DFT results

When PdAuSi4 in P4/mmm is calculated with PET-OMat-S (machine-learned potential) (remark: doubtful: the cell is unstable against strain in DFT), the shear modulus (Hill average) is 9.15 GPa, the Young's modulus (Hill average) is 26.81 GPa, the elastic constant C11 is 145.8 GPa, the elastic constant C12 is 111.3 GPa, the elastic constant C13 is 116.4 GPa and the elastic constant C33 is 141.4 GPa.
When U (Cmcm) is measured, the volume is 20.58 Å³/atom (diffraction). When orthorhombic U is calculated with PBEsol+SOC, the volume is 19.3 Å³ per atom.
We ran HSE06 on CoMg2Zn3 in R-3m (remark: without LO-TO splitting) and found that its highest zone-center phonon is 300 cm⁻¹.
In the lab, unstrained AlPt (cubic chiral B20 (FeSi type), P213) shows a band gap of 0 eV (metallic, no gap). We ran PBEsol+SOC on FeSi-type AlPt ([001] axis strained uniaxially by -0.8%) and found that its theoretical band gap is 0.00 eV.
When Ge4NiOsY2 in Amm2 is calculated with SevenNet-0 (machine-learned potential) (remark: doubtful: it relaxed to a cell whose proportions differ from the given one's by over 8%), the lowest optical phonon at the zone centre (negative if imaginary) is -43.75 cm⁻¹.
When In5N4P in I-4m2 is calculated with PBEsol, the density of states within about 0.2 eV of the Fermi level is 0.115 states/eV per atom.
When Co3IrSb4Ti4 in P-43m is calculated with PET-OMat-S (machine-learned potential), the shear modulus (Hill average) is 69.81 GPa, the Young's modulus (Hill average) is 178.2 GPa, the elastic constant C11 is 237.8 GPa, the elastic constant C12 is 80.60 GPa, the elastic constant C44 is 64.51 GPa and the Poisson's ratio (Hill average) is 0.277.
We ran PBEsol on CoIrNbRu in F-43m (remark: without LO-TO splitting) and found that its highest zone-center phonon is 161 cm⁻¹.
We ran r²SCAN on PtAg in R-3m (+1% biaxial strain in the (0001) plane) and found that its volume is 16.2 Å³ per atom.
When C4H10Br2CuN10 in P-1 (at 8 GPa) is calculated with r²SCAN+rVV10 (remark: doubtful), the electron effective mass is 4.78 electron masses.
When CoFe6IrTi8 in I4/mmm is calculated with r²SCAN (remark: doubtful), the transverse speed of sound in a polycrystal is 3.425 km/s and the elastic Debye temperature is 476.2 K.
In the lab, unstrained C6H8N2O2 (P21/c) shows a volume of 8.64 Å³/atom (173 K, diffraction). We ran PET-OMAD-S+D3(BJ) (machine-learned potential) on C6H8N2O2 in P21/c ((010) biaxial strain, ε = -1%) and found that its volume is 8.1 Å³ per atom.
We ran HSEsol on Br4I2K2Te in C2/m and found that its theoretical smallest direct gap is 2.754 eV.
We ran r²SCAN on Cu7MgS5Se3 in P3m1 ((0001) biaxial strain, ε = +1.5%) and found that its lattice constant a is 3.797 Å, its lattice constant c is 24.56 Å, its density is 4.692 g/cm³, its mean distance to the nearest neighbour is 2.281 Å, its shortest distance from Se to its first shell of neighbours is 2.359 Å and its longest distance from Se to its first shell of neighbours is 2.484 Å.
When Ni8Li3ZnGe4 in I4/mmm is calculated with PBEsol, the lowest optical phonon at the zone centre (negative if imaginary) is 28.26 cm⁻¹.
We ran r²SCAN on ordered Sn0.2Ge0.8Se in C2/m ([100] axis strained uniaxially by -1%) and found that its energy relative to the unstrained cell is 0.619 meV/atom and its uniaxial stress, positive in tension is -0.748 GPa.
When Cs2PdH6 in Fm-3m is calculated with PBEsol (remark: without LO-TO splitting), the highest zone-center phonon is 1946 cm⁻¹.
We ran rev-vdW-DF2 on ordered HfPtS0.5Se3.5 in P3m1 and found that its density of states within about 0.4 eV of the Fermi level is 0.175 states/eV per atom.
When Pd3Si4Y2Zn in P-4m2 ((001) biaxial strain, ε = +2%) is calculated with PBEsol+SOC, the density of states within about 0.2 eV of the Fermi level is 0.308 states/eV per atom.
We ran HSE06 on PtCu in P213 and found that its volume is 13.9 Å³ per atom.
We ran r²SCAN on ordered In0.625Ga0.375Bi in C2/m and found that its mean distance from the Bi site to its 6 nearest neighbours is 3.074 Å.
We ran HSE06 on Al3Ca3O14Sn2V in P321 and found that its theoretical band gap is 3.30 eV.
We ran PBEsol on BC2Ca3Ga3La6 in C2/m (cell parameters taken from Ca3La6BC2Sn3) and found that its density of states within about 0.4 eV of the Fermi level is 0.981 states/eV per atom.
When Ca2Ir2Al7Cd in P2/m is calculated with PET-MAD-S 1.6 (machine-learned potential), the bulk modulus is 78 GPa.